Calculated properties

compound  space group  case  theory  remark  result  measured
ordered Mg1.5Zn0.5Pd  Cmmm  -  TM  doubtful: it includes the strain energy of another functional's geometry  formation energy -0.45 eV per atom  -
Sc3VCo4  R-3m  on the lattice of Sc3VRu4  DFT-r2SCAN  doubtful  mean distance to the nearest neighbour 2.606 Å; mean distance from the Co site to its 14 nearest neighbours 2.905 Å  -
beta-TaNO  -  at 20 GPa  DFT-r2SCAN  -  volume 10.0 Å³ per atom  TaNO (P21/c) at ambient pressure: volume = 10.66 Å³/atom (diffraction)
HgCdSeTe  P3m1  -1.2% uniaxial strain along [1-100]  PET-MAD-S 1.6 (machine-learned potential)  -  energy relative to the unstrained cell 0.556 meV/atom; uniaxial stress, positive in tension -0.451 GPa  -
Cd2Hg2ZnSe5  I-4m2  -  N12  -  volume 27.6 Å³ per atom  -
Ti4IrNi3  R-3m  +1.6% biaxial strain in the (0001) plane  SOGGA  -  volume 13.6 Å³ per atom  -
Cr2PtB2  Immm  -  DFT (LDA)  not the ground state; doubtful  density of states within about 0.2 eV of the Fermi level 0.768 states/eV per atom  -
TaNb3S8  Imm2  at 3 GPa  GFN1-xTB (tight binding)  -  volume 15.1 Å³ per atom  -